DFT results

rhombohedral diantimony triselenide [R-3m, No. 166] by r²SCAN+D4 (remark: without LO-TO splitting) -> highest phonon wavenumber at q = 0 (without LO–TO splitting) 211 cm-1; vs lab value: Sb2Se3 (orthorhombic Pbnm, Pnma): highest zone-centre phonon = 213.3 cm⁻¹ (single crystal, Raman spectroscopy)